formula	space group	lab value	method	volume [Å³/atom]
δ-MoN	P6_3mc	volume = 10.01 Å³/atom (diffraction)	GGA-PBE	10